Simulation summary

## monoclinic Al2PSb (Cm, #8)
PET-MAD-S 1.6 (machine-learned potential) results
atomic volume: 24.6 Å³/atom

## MgCdTeSe (I212121)
PET-OMat-S (machine-learned potential) results
atomic volume: 31.7 Å³/atom

## monoclinic HfSnSe4 (C2/m, #12)
PBE+D3(BJ) results
atomic volume: 25.2 Å³/atom

## monoclinic In2Al2GaAs4Sb (Cm, #8)
PET-OMAD-S (machine-learned potential) results
atomic volume: 26.1 Å³/atom

## tetragonal HfZrSiGeO8 (I-4m2, #119)
DFT (PBE) results
atomic volume: 11.6 Å³/atom

## rhombohedral Cs2LiInCl6 (R-3m, #166)
SevenNet-0 (machine-learned potential) results
atomic volume: 29.7 Å³/atom
experiment: volume = 28.02 Å³/atom (diffraction)

## cubic CdSe (F-43m, #216)
DFT (PBE) results
atomic volume: 29.6 Å³/atom
experiment: CdSe (P63mc): volume = 28.05 Å³/atom (diffraction)

## hexagonal NiSe (P63/mmc)
DFT (PBEsol) results
atomic volume: 14.7 Å³/atom
experiment: volume = 15.55 Å³/atom (diffraction)

## Y2O3 (R-3c)
MACE-MPA-0 (machine-learned potential) results
atomic volume: 14.9 Å³/atom
experiment: Y2O3 (Ia-3): volume = 14.90 Å³/atom (295 K, diffraction)

## orthorhombic PAsO4 (Pnma, #62)
r2SCAN+D3(BJ) results
atomic volume: 12.4 Å³/atom
experiment: volume = 12.71 Å³/atom (diffraction)

## cubic AlIn3N4 (P-43m, #215)
PET-OMat-S (machine-learned potential) results
atomic volume: 14.5 Å³/atom

## Li4TaBiNb2O12 (R3)
MACE-MPA-0 (machine-learned potential) results
atomic volume: 11.4 Å³/atom